Calculated properties

elpasolite Cs2NaInCl6(110), thickness t = 11.1 Å by PBEsol+D3 => ionization energy 6.66 eV
Ti3CoNi4Si4 (Pm), neutral Ni vacancy (site 4 of 4), 24-atom cell by PBEsol => average nearest-neighbor outward relaxation at the defect site -0.017 angstrom, maximum host-atom displacement Δr_max 0.088 angstrom
1T-NbSe2 (P-3m1) by LDA => density of states within about 0.2 eV of the Fermi energy 0.546 states/eV per atom, average v_F 5.177 10⁵ m/s
VMoCoNi3 (C2) by PET-OMat-S (machine-learned potential) => Voigt–Reuss–Hill shear modulus 86.16 GPa, Hill-averaged Young's modulus 227.9 GPa, max. Γ phonon freq. (computed cell) 279.1 cm⁻¹, energy of mixing ΔE_mix (reference states: VMoNi4 and VMoCo4, both in space group C2/m) 5.608 meV/atom, isotropic Poisson ratio (VRH) 0.323, polycrystalline longitudinal sound velocity 6.061 km s⁻¹
beta-MgPd3 (Pm-3m), (111) surface, 9.0 Å film by PBEsol => density of states within about 0.2 eV of the Fermi energy 0.919 states/eV per atom
ordered NiP0.5As0.5 (P3m1), neutral interstitial Ni (Ni_i), 36-atom simulation cell by PBEsol => maximum host-atom displacement Δr_max 0.351 angstrom
rocksalt TiC(001), thickness t = 12.9 Å by vdW-DF-C09 => WF 4.56 eV [measured: work function = 3.8 eV ((001) face, experiment quoted from Oshima et al.)]
1T-HfS2 (P-3m1), sheet, 1 layer by PET-OMAD-S+D3(BJ) (machine-learned potential) => cleavage energy E_cl 0.65 J/m2